First-principles data

With MS0, we obtain for InGa3S4 [R3m] a direction-averaged hole mass mh (harmonic mean) of 0.463 m_0.
Calculations on ScPb2TaO6 [P4/mmm] with r²SCAN (remark: doubtful) yield a direction-averaged hole mass mh (harmonic mean) of 0.520 m_0.
Calculations on Zr2N2O [I4/mmm] (+1% biaxial strain in the (100) plane) with SCAN+rVV10 (remark: doubtful) yield a direction-averaged hole mass mh (harmonic mean) of 0.763 m_0.
Calculations on InRhF6 [R-3] with mBEEF yield a direction-averaged hole mass mh (harmonic mean) of 5.608 m_0.
With r²SCAN, we obtain for Na2Ba2UO2S4 [P-1] (+2.4% uniaxial strain along [001]) a direction-averaged hole mass mh (harmonic mean) of 1.599 m_0.
With r2SCAN+rVV10, we obtain for Bi2SnGeSb2Te8 [Pm] (remark: doubtful) a direction-averaged hole mass mh (harmonic mean) of 0.121 m_0.
Calculations on BaCaScNbO6 [R3] (on the lattice of BaSrScNbO6) with SOGGA (remark: doubtful) yield a direction-averaged hole mass mh (harmonic mean) of 3.259 m_0.
Calculations on Zn2HfZrN4 [P2/m] with HISS+SOC (remark: doubtful) yield a direction-averaged hole mass mh (harmonic mean) of 0.557 m_0.
Calculations on SrTa2O6 [P-31m] (+2.4% biaxial strain in the (10-10) plane, other dimensions held) with r²SCAN (remark: doubtful) yield a direction-averaged hole mass mh (harmonic mean) of 4.371 m_0.
Calculations on Rb2TlPO4 [Imm2] with GGA-PBEsol (remark: doubtful) yield a direction-averaged hole mass mh (harmonic mean) of 1.587 m_0.
With MS2, we obtain for Ba2Bi2O7 [C2/m] (remark: doubtful) a direction-averaged hole mass mh (harmonic mean) of 2.398 m_0.
In the lab, ZrS3 (P21/m) shows a hole mass of 0.49 m_e (along a, nano-ARPES). Calculations on ZrS3 [P2_1/m] with rev-vdW-DF2 yield a direction-averaged hole mass mh (harmonic mean) of 0.678 m_0.
Calculations on LiF2H [R-3m] with GGA-PBEsol yield a direction-averaged hole mass mh (harmonic mean) of 4.013 m_0.
Calculations on Na2PtS2 [Immm] (-0.8% uniaxial strain along [010]) with r²SCAN yield a direction-averaged hole mass mh (harmonic mean) of 1.129 m_0, an elastic strain energy of 0.372 meV per atom and an applied uniaxial stress (σ > 0 for tension) of -0.678 GPa.
With GGA-PBEsol, we obtain for SrZrO3 [Cmcm] (at 5 GPa) (remark: doubtful) a direction-averaged hole mass mh (harmonic mean) of 1.798 m_0.
Calculations on Tl2SCl4Br2 [I4/mmm] (on the lattice of Cs2SCl4Br2) with HLE16 yield a direction-averaged hole mass mh (harmonic mean) of 2.911 m_0.
Calculations on NaSbO3 [Cmcm] with LAK (remark: doubtful) yield a direction-averaged hole mass mh (harmonic mean) of 1.455 m_0.
Calculations on Pb2MgSSe2 [I4mm] with r²SCAN yield a direction-averaged hole mass mh (harmonic mean) of 0.408 m_0.
With mTASK, we obtain for KNaZnCdSbAs [P3m1] a direction-averaged hole mass mh (harmonic mean) of 0.155 m_0.
Calculations on Sc4SSeTe4 [Cm] with r2SCAN+rVV10 yield a direction-averaged hole mass mh (harmonic mean) of 0.306 m_0.
With r²SCAN, we obtain for In2TiBr2I4 [C2/m] (on the lattice of In2ZrBr2I4) (remark: doubtful) a direction-averaged hole mass mh (harmonic mean) of 0.770 m_0.
Calculations on CaNiF6 [R-3] with r2SCAN+rVV10 (remark: doubtful) yield a direction-averaged hole mass mh (harmonic mean) of 6.115 m_0.
With N12, we obtain for C2N2Se4 [P2_1/c] a direction-averaged hole mass mh (harmonic mean) of 1.477 m_0.
With GGA-PBEsol, we obtain for Mg3Hg2SeTe4 [R3m] (+1% biaxial strain in the (0001) plane) a direction-averaged hole mass mh (harmonic mean) of 0.131 m_0, an elastic strain energy of 1.421 meV per atom and a mean in-plane stress σ∥ (positive = tensile) of 0.707 GPa.
With TASK, we obtain for NiAs-type BaO (at 4 GPa) (remark: doubtful) a direction-averaged hole mass mh (harmonic mean) of 0.946 m_0.
Calculations on Ta2MoO8 [Cmm2] (+2.4% biaxial strain in the (100) plane, other dimensions held) with GGA-PBEsol yield a direction-averaged hole mass mh (harmonic mean) of 2.550 m_0, an elastic strain energy of 20.39 meV per atom and a mean in-plane stress σ∥ (positive = tensile) of 9.289 GPa.
With GGA-PBEsol, we obtain for HgB2GeO6 [R-3] (-1.5% biaxial strain in the (11-20) plane) a direction-averaged hole mass mh (harmonic mean) of 1.723 m_0, an elastic strain energy of 3.666 meV per atom and a mean in-plane stress σ∥ (positive = tensile) of -3.918 GPa.
With GGA-PBEsol, we obtain for Zn3Se2S [Pm] a direction-averaged hole mass mh (harmonic mean) of 0.299 m_0.
With GGA-PBEsol, we obtain for PbMgAsO4F [C2/c] (on the lattice of CaMgAsO4F) a direction-averaged hole mass mh (harmonic mean) of 1.506 m_0.
Calculations on Mg3Cd2Zn3Se8 [Cm] (at 12 GPa) with GGA-PBEsol yield a direction-averaged hole mass mh (harmonic mean) of 0.415 m_0.
With r²SCAN, we obtain for AlGaSSe2 [P1] a direction-averaged hole mass mh (harmonic mean) of 0.493 m_0 and an energy per atom referenced to the Pmm2 atomic arrangement of 1.218 meV per atom.
With GGA-PBEsol, we obtain for Ca2ScSbO6 [P4/mmm] (remark: doubtful: two programs disagree under PBEsol) a direction-averaged hole mass mh (harmonic mean) of 0.751 m_0.